DFT results

We ran LDA (VWN) on Co3V2 [I4/mmm] (remark: doubtful) and found that its net magnetic moment μ is 0.36 Bohr magnetons per atom.
We ran revTPSS on SeTi2 [P4/nmm] (at the lattice parameters of Zr2Se) and found that its calculated bandgap is 0.00 eV.
We ran DFT (r2SCAN) on KSbTe2 [R-3m] and found that its average electron effective mass is 0.16 mₑ.
When AuPd [P-3m1] is calculated with DFT (PBEsol) (remark: doubtful), the resistivity ρ at 300 K is 8.6 μΩ·cm. Experiment gives AuPd (alloy, Fm-3m) a resistivity of 23.53 μΩ cm (293 K, recommended value from a critical evaluation of measurements).